First-principles data

Bi2HgSn [I-42d, No. 122] | rSCAN | density of states within about 0.4 eV of the Fermi level: 0.192 states/eV per atom
PtRuZnZr [F-43m, No. 216] | HSEsol | calculated band gap: 0.0 eV
O6RuSr2Ti [I4/m, No. 87], at 20 gigapascals | SevenNet-l3i5 (machine-learned potential) | volume: 11 Å³/atom
B2 InPd, uniaxial strain ε = -1.6% along [110] | DFT-LDA | volume: 17 Å³/atom
AcInO4Sr [I4mm, No. 107] | DFT (PBEsol) | hole mass (harmonic mean over directions): 0.701 m_e
C3SiTiV [P3m1, No. 156], at 6 gigapascals | HSE06 hybrid DFT (remark: without LO-TO splitting) | top optical phonon: 838 cm-1
BiO4V [Pbcn, No. 60] | r2SCAN meta-GGA | volume: 13 Å³/atom; vs observed: volume = 13.46 Å³/atom (diffraction)
WSi2C3 [P3m1] | r2SCAN meta-GGA | density: 6.822 g/cm³ | mean distance to the nearest neighbour: 1.910 Å | lattice constant a: 3.096 Å | lattice constant c: 8.095 Å | mean distance from the W site to its 4 nearest neighbours: 2.051 Å
CuF6Ge [P-1, No. 2] | HSE06 hybrid DFT | lattice constant a: 4.994 Å | lattice constant b: 5.154 Å | lattice constant c: 5.210 Å | density: 4.136 g/cm³ | mean distance to the nearest neighbour: 1.813 Å | shortest distance from Cu to its first shell of neighbours: 1.936 Å
zinc-blende OZn, uniaxial strain ε = -1.2% along [001] | Tersoff (force field) | energy relative to the unstrained cell: 0.474 meV/atom | uniaxial stress, positive in tension: -0.987 GPa
BeCsF5Mg [P1, No. 1] | DFT (PBEsol) (remark: without LO-TO splitting) | top optical phonon: 921 cm-1
KLi2PS4 [I-42m, No. 121], in the unit cell of KLi2AsS4 | DD-RSH-CAM | calculated smallest direct gap: 4.771 eV
MoSe4Sr [I41/a, No. 88] | SOGGA11 | mean electron mass: 0.96 m_e
Cs2SnTe4Zn2 [C2/m, No. 12] | PET-OMAD-S (machine-learned potential) | shear modulus (Hill average): 12.34 GPa | Young's modulus (Hill average): 31.11 GPa | Poisson's ratio (Hill average): 0.261 | longitudinal speed of sound in a polycrystal: 2.640 km/s | transverse speed of sound in a polycrystal: 1.503 km/s | elastic Debye temperature: 152.6 K
In2Nb [P4/mmm, No. 123] | PBEsol+DMFT | calculated band gap: 0.0 eV
Ta2Ru6Al3Zn [I4mm] | DFT (PBEsol) | volume: 14 Å³/atom